With PBE, we obtain for the (111) surface of W (Im-3m) (12.9 Å film) a density of states within about 0.2 eV of the Fermi energy of 0.624 states/eV per atom.
Calculations on Zr2NbN3 (Immm) with PBEsol yield a density of states within about 0.2 eV of the Fermi energy of 0.348 states/eV per atom.
Calculations on the (110) surface of NaBi (P4/mmm) (9.7 Å film) with PBEsol yield a density of states within about 0.2 eV of the Fermi energy of 0.446 states/eV per atom.
Calculations on tetragonal WSi2 (0 0 1) (film 15.6 angstroms in thickness) with PBE yield a density of states within about 0.2 eV of the Fermi energy of 0.350 states/eV per atom.
Calculations on the (110) surface of L10 AuAg (P4/mmm) (8.2 Å film) with PBE yield a density of states within about 0.2 eV of the Fermi energy of 0.291 states/eV per atom.
Calculations on Ta1 W1 (1 0 0) (Cmmm) (film 9.7 angstroms in thickness) with r²SCAN yield a density of states within about 0.2 eV of the Fermi energy of 1.158 states/eV per atom.
With PBE, we obtain for As1 Mn1 Pt1 (1 1 0) (F-43m) (film 6.3 angstroms in thickness) a density of states within about 0.2 eV of the Fermi energy of 0.394 states/eV per atom, a spin polarization near E_F of 42.13 % and a maximum site-projected spin moment of 3.888 μB.
Calculations on the (0001) surface of ZnAg3 (P63/mmc) (11.6 Å film) with PBEsol (remark: doubtful) yield a density of states within about 0.2 eV of the Fermi energy of 0.363 states/eV per atom.
Calculations on a slab model of the (001) surface of As1 Cu1 S1 (roughly 11 angstroms thick) with r²SCAN yield a density of states within about 0.2 eV of the Fermi energy of 0.420 states/eV per atom.
Calculations on the (10-10) surface of NiAs-type SnCu (P63/mmc) (7.1 Å film) with r²SCAN (remark: doubtful) yield a density of states within about 0.2 eV of the Fermi energy of 0.465 states/eV per atom.
With PW91, we obtain for CrTaC2 (R-3m) a density of states within about 0.2 eV of the Fermi energy of 0.428 states/eV per atom, a Fermi velocity averaged over the Fermi surface of 4.331 10⁵ m/s, a spin polarization near E_F of 28.19 % and a maximum site-projected spin moment of 1.941 μB.
Calculations on Co1 Ni1 Si4 (1 1 0) (I41/amd) (film 7.6 angstroms in thickness) with PBEsol yield a density of states within about 0.2 eV of the Fermi energy of 0.396 states/eV per atom.
Calculations on a 2D sheet of Si1 Sn1 Te1 (P4/nmm) (2L) with LDA yield a density of states within about 0.2 eV of the Fermi energy of 0.479 states/eV per atom.
Calculations on the (110) surface of CoNiSi2 (Pmm2) (6.5 Å film) with PBEsol yield a density of states within about 0.2 eV of the Fermi energy of 0.628 states/eV per atom and a maximum site-projected spin moment of 0.000 μB.
Calculations on a slab model of the (110) surface of In1 Pb1 Te2 (film thickness ~13 Å, {100}-oriented with respect to the parent cubic axes, Sn in place of the outermost Pb) with PBE (remark: doubtful) yield a density of states within about 0.2 eV of the Fermi energy of 0.364 states/eV per atom.
With PBEsol, we obtain for fcc Zr (1 1 1) (film 5.1 angstroms in thickness) a density of states within about 0.2 eV of the Fermi energy of 1.913 states/eV per atom.
With PBEsol, we obtain for Ag1 Au1 Pd2 Sn2 (10-10) (P-3m1) (film 8.0 angstroms in thickness) (remark: doubtful: the cells may differ in a second way, such as a distortion that only some of them made, so their differences needn't come from the stated change) a density of states within about 0.2 eV of the Fermi energy of 0.306 states/eV per atom.
With PBEsol, we obtain for Cu3 Ni2 (C2/m) a density of states within about 0.2 eV of the Fermi energy of 0.800 states/eV per atom.
With vdW-DF-C09, we obtain for a 2D sheet of Nb1 S3 Se1 W1 (C2/m) (2L) a density of states within about 0.2 eV of the Fermi energy of 0.559 states/eV per atom.
With PBEsol, we obtain for C40 TaGe2 (0001) (film 9.0 angstroms in thickness) a density of states within about 0.2 eV of the Fermi energy of 0.830 states/eV per atom.
Calculations on a slab model of the (100) surface of Si1 Ti1 (roughly 10 angstroms thick) with PBEsol yield a density of states within about 0.2 eV of the Fermi energy of 0.575 states/eV per atom.
Calculations on a slab model of the (0001) surface of Al (ca. 12 Å thick, outermost aluminum exchanged for iron) with WC yield a density of states within about 0.2 eV of the Fermi energy of 1.128 states/eV per atom, a spin polarization near E_F of -56.49 % and a maximum site-projected spin moment of 2.605 μB.
Calculations on the (010) surface of TaNbAsP (Imm2) (6.8 Å film) with PBEsol yield a density of states within about 0.2 eV of the Fermi energy of 0.599 states/eV per atom.
Calculations on hcp Co (P63/mmc) with LDA yield a density of states within about 0.2 eV of the Fermi energy of 0.919 states/eV per atom, a Fermi velocity averaged over the Fermi surface of 3.286 10⁵ m/s, a spin polarization near E_F of -60.15 % and a maximum site-projected spin moment of 1.548 μB. Experimentally, it has an ordered moment of 1.71 μB (powder, for Co).
With PBE, we obtain for Cd1 Ni1 Sn2 (10-10) (P-3m1) (film 11.0 angstroms in thickness) a density of states within about 0.2 eV of the Fermi energy of 0.446 states/eV per atom.
With PBE, we obtain for Co1 Mn1 Ni1 Pt1 (Pmm2) a density of states within about 0.2 eV of the Fermi energy of 0.917 states/eV per atom, a Fermi velocity averaged over the Fermi surface of 2.690 10⁵ m/s, a spin polarization near E_F of -27.19 % and a maximum site-projected spin moment of 3.261 μB.
Calculations on Mo1 N1 Ta1 (1 0 0) (P4/nmm) (film 4.6 angstroms in thickness) with PBEsol yield a density of states within about 0.2 eV of the Fermi energy of 0.710 states/eV per atom.
With LDA, we obtain for Mo1 Si4 W1 (1 1 0) (Cmme) (film 7.8 angstroms in thickness) a density of states within about 0.2 eV of the Fermi energy of 0.415 states/eV per atom.
Calculations on Al1 Zr2 (1 0 1) (I4/mcm) (film 4.2 angstroms in thickness) with PBE yield a density of states within about 0.2 eV of the Fermi energy of 1.490 states/eV per atom.
With PBE, we obtain for C2 Mo1 Si1 (11-20) (P63mc) (film 4.7 angstroms in thickness) a density of states within about 0.2 eV of the Fermi energy of 0.395 states/eV per atom.
With PBE, we obtain for C2 Si1 W1 (11-20) (R3m) (film 7.8 angstroms in thickness) a density of states within about 0.2 eV of the Fermi energy of 0.415 states/eV per atom.
Calculations on Hf1 Se2 Ta1 Te2 (Pm) with PBE+D3(BJ) yield a density of states within about 0.2 eV of the Fermi energy of 0.451 states/eV per atom.